r2SCAN meta-GGA predicts that In (P63/mmc) has a volume of 26.4 Å³ per atom. In the lab, In (I4/mmm) shows a volume of 26.02 Å³/atom (diffraction). r2SCAN meta-GGA gives Zr₃Ru₃GeSi₂ (P-62m) a volume of 16.1 Å³ per atom. HSE06 hybrid DFT gives Sc4RuPd2Zn (R-3m) a volume of 17.7 Å³ per atom. DFT (PBEsol) predicts that ordered MnS₀.₇₅Se₀.₂₅ (P3m1) has a volume of 22.1 Å³ per atom.